Simulation summary

GAM gives Li3NbO4 in I-42m a cell volume per atom of 11.9 Å^3/atom. When Li3NbO4 (C2/m) is measured, the volume is 9.48 Å³/atom (300 K, diffraction).
HSE06+D3(BJ) gives C2HgN2 in I-42d (remark: without LO-TO splitting) a highest phonon wavenumber at q = 0 (without LO–TO splitting) of 2319 cm⁻¹. Experiment gives it a highest zone-centre phonon of 2194 cm⁻¹ (infrared spectroscopy).
r2SCAN gives BiLaMg2O6 in R-3 a conduction-band effective mass of 0.60 m_0.
r2SCAN gives Zn3NiIr2Ti3 in P-62m (on the lattice of Ti3Ir2NiAl3) (remark: doubtful: the average over energy may be far from the value at the Fermi level itself, and can even change the other way) a density of states within about 0.2 eV of the Fermi energy of 0.694 states/eV per atom.
SCAN+rVV10 gives SrCsCO3F in P-6m2 a calculated Eg^dir of 4.724 eV.
MS2 predicts that Ba2SnGe in Amm2 has a cell volume per atom of 36.1 Å^3/atom.
PBEsol gives SnLa2CaO6 in R3 a B0 of 106 GPa.
r2SCAN gives BiPb2Sr in P4/mmm (+0.8% biaxial strain in the (110) plane) (remark: doubtful) a density of states within about 0.2 eV of the Fermi energy of 0.567 states/eV per atom.